Simulation summary

r2SCAN-L predicts that ScPd<sub>6</sub>In<sub>2</sub> (space group No. 189) has a volume per atom of 17 Å^3/atom. HSE06+D3 gives Mg<sub>2</sub>Ga<sub>2</sub>S<sub>5</sub> (space group No. 164) (-1% biaxial strain in the (0001) plane) a volume per atom of 20 Å^3/atom. MACE-MPA-0 (machine-learned potential) gives K2IrBr5 (space group P4/mmm) a volume per atom of 35 Å^3/atom. As measured, LiNbO3 (R3c) has a volume of 10.61 Å³/atom (293 K, diffraction). SevenNet-l3i5 (machine-learned potential) predicts that LiNbO3 (space group C2/m) has a volume per atom of 13 Å^3/atom.